Computed values

GW (G0W0 from PBE) predicts that trigonal LiNaNb2O4 (P-3m1, No. 164) has a computed lowest direct band-gap energy E_dir of 2.388 eV.

PBE gives orthorhombic C2NbTa (Pmmn, No. 59) (remark: doubtful) a density of states within about 0.2 eV of the Fermi energy of 0.332 states/eV per atom.

PBE predicts that a two-dimensional (2D) nanosheet of NbSe2 (on the lattice of NbS2) has a work function of 5.39 eV.

PBE predicts that trigonal CdS4Zn3 (P3m1, No. 156) (+1.2% uniaxial strain along [1-100]) has a computed lowest direct band-gap energy E_dir of 1.628 eV. When Cd0.25Zn0.75S (alloy, P63mc) is measured, the band gap is 3.2 eV (film, optical absorption).

PBE predicts that monoclinic MoPtSi4Ti2 (Pm, No. 6) (at 4 GPa) has a computed band gap Eg of 0.00 eV.

PET-MAD-S 1.6 (machine-learned potential) predicts that monoclinic GeN8Si2Sn3 (Pm, No. 6) has a bulk modulus B of 147 GPa.

PBE predicts that a sheet of Hf2Se3S (+1.6% uniaxial strain along a shortest lattice vector) has a computed band gap Eg of 0.72 eV.

TPSS predicts that orthorhombic C3GeSi3Sn (Pmm2, No. 25) (+3% uniaxial strain along [100], other dimensions held) has a density of states within about 0.2 eV of the Fermi energy of 0.146 states/eV per atom.